Simulation summary

* TiSn3 (space group P42/mnm): r²SCAN net magnetic moment μ 0.00 μ_B/atom
* Ba2Zr6N9 (space group P-31m, #162): r²SCAN ΔHf -1.70 eV atom⁻¹
* Mg2PtTi2O8 (space group C2/m, #12), (31-1) face: r²SCAN surface energy σ 1.14 J/m²
* Ni2PtGa3 (space group P212121), (103) surface, no spin: r²SCAN WF 4.77 eV
* Fe9Sn5 (space group P-6m2): r²SCAN net magnetic moment μ 1.60 μ_B/atom
* ZrO2 (space group P42/nmc), (101) surface: r²SCAN surface energy σ 1.24 J/m²; vs measured: ZrO2 (tetragonal, P42/nmc): mean surface energy = 0.9 J/m² (nanostructure, surface enthalpy, nanocrystalline samples, area from XRD crystallite size, oxide melt solution calorimetry)
* Zr3MoN6 (space group Ia-3, #206), (111) face: r²SCAN surface energy σ 1.04 J/m²
* BaZr4Ru2Bi2 (space group P4/mmm, #123): r²SCAN K0 68 GPa
* (CO2)(SO2F2) (space group Cmm2): HSE06 calculated minimum direct band gap 7.82 eV
* ordered Hf1.5Ti1.5C2Bi (space group P3m1, #156): r²SCAN mean atomic volume 15.1 A^3/atom
* NaHoGe2Te4 (space group P21/m): r2SCAN+rVV10 K0 34 GPa
* K2InCr2HfSe8 (space group C2/m, #12): r²SCAN mean atomic volume 28.1 A^3/atom
* Hf2Ta5Fe6 (space group R-3m, #166): r²SCAN K0 168 GPa
* BaIrTe2 (space group P4/nmm): r²SCAN ΔHf -0.97 eV atom⁻¹
* (N2O)(SO2F2)2 (space group P1, #1), (001) face: r2SCAN+rVV10 surface energy σ 0.16 J/m²
* vanadium monoxide (space group Pmmn, #59): r²SCAN mean atomic volume 9.7 A^3/atom; vs measured: VO (Fm-3m): volume = 8.74 Å³/atom (diffraction)